Computed values

Crystal, Symmetry, System, Theory, Remark, Result, experimental value
CsCl-type CsBr, Pm-3m, -, PBEsol, -, volume per atom 38.3 Å3/atom, -
Ga2Al2P3As, Pm, +2.4% biaxial strain in the (100) plane, GFN1-xTB (tight binding), -, energy difference ΔE with respect to the unstrained lattice 10.84 meV atom⁻¹; avg. in-plane stress (+ = tension) 3.191 GPa, -
YHg, Fm-3m, -, PET-OMat-S (machine-learned potential), -, volume per atom 29.3 Å3/atom, YHg (Pm-3m): volume 24.96 Å³/atom (diffraction)
AgGaSeTe, Cc, "ε_biax = +2.4% in the (001) plane, all other strains zero", PW91, doubtful: the gap is so narrow that the bands may be crossed or inverted, calculated direct band gap 0.135 eV, -
SrPbHf2O6, P4/mmm, -, r2SCAN, doubtful, electron effective mass m* 0.81 m0, -
K3BrI2, P-3m1, -, r2SCAN, -, calculated direct band gap 4.397 eV, -
ordered Mg0.5Cd0.5In2O4, F-43m, -, PBEsol, -, static εr 10.1, -
chromite (FeCr2O4), -, -, PBEsol, -, a-axis length 8.270 Å; density 5.257 g/cc; mean nearest-neighbour (NN) spacing 1.957 Å, "a = 8.37 Å (H1_1 (spinel type), diffraction), density 5.09 g/cm³ (chromite, spinel, 298 K)"
ordered Sn0.125Si0.875C, P3m1, -, GFN1-xTB (tight binding), -, calculated energy band gap 1.85 eV, -
NiAg4, C2/m, -, EAM (force field), -, θD from the mean sound velocity 251.8 K, -
IrRuCo2, P4/mmm, lattice parameters set to TaRuCo2 values, LDA (VWN), -, magnetization M 0.46 μB per atom, -
SnBiInTe4, -, sheet, PBEsol, doubtful, EA 4.53 eV, -
SiO2, P6_222, "ε_biax = +3% in the (0001) plane, all other strains zero", PBEsol, doubtful, direction-averaged hole mass mh (harmonic mean) 2.579 m0, -
Sc3B5N8, P3m1, -, PBE+D3(BJ), -, ΔHf -0.45 eV per atom, -
Na3Cu5O4, Cm, -2.4% biaxial strain in the (001) plane, PBEsol, doubtful, ε⊥ (normal to the (001) plane) 2.948 %, -
NbWS4, P-6m2, under biaxial strain of -1% in the (0001) plane, GFN1-xTB (tight binding), -, lowest optical-branch frequency at the BZ center (negative for an imaginary mode) 14.70 cm^-1, -
MnBi2Se4, -, sheet, PBE+U, -, magnetization M 0.71 μB per atom, -
ordered Hf0.125Ti0.875Si, Cm, uniaxial strain ε = -2.4% along [010], PET-OMat-S (machine-learned potential), -, energy difference ΔE with respect to the unstrained lattice 5.068 meV atom⁻¹; uniaxial stress (tension positive) -4.404 GPa, -
ZnSiO3, Imm2, under biaxial strain of -2.4% in the (100) plane, rigid-ion Morse (force field), -, volume per atom 8.8 Å3/atom, unstrained ZnSiO3 (C2/c): volume 11.05 Å³/atom (diffraction)
BiVSe4, P-6m2, -, LAK, -, magnetization M 0.17 μB per atom, -
VMoN2, P6_3/mmc, under biaxial strain of -0.8% in the (0001) plane, PBE, -, ε⊥ (normal to the (0001) plane) 0.333 %, -
Hf2V2CN3, C2/m, +2% biaxial strain in the (100) plane, r2SCAN, -, maximum first-shell V–neighbour separation r_max 2.340 Å; ε⊥ (normal to the (100) plane) -1.255 %, -
ordered Ga0.2Al0.8As, R3m, -, GFN1-xTB (tight binding), -, G_Hill 28.25 GPa; Young's modulus (Voigt–Reuss–Hill average) 73.93 GPa; Poisson's ratio νH in the Hill approximation 0.308; empirical Vickers hardness estimate 4.266 GPa; longitudinal acoustic velocity (polycrystalline average) 4.962 km s⁻¹; isotropic aggregate VS 2.612 km s⁻¹, -
Bi2NClI2, P-4m2, -, r2SCAN+D4, -, density of states N(E) averaged over approximately EF ± 0.2 eV 0.185 states/eV per atom, -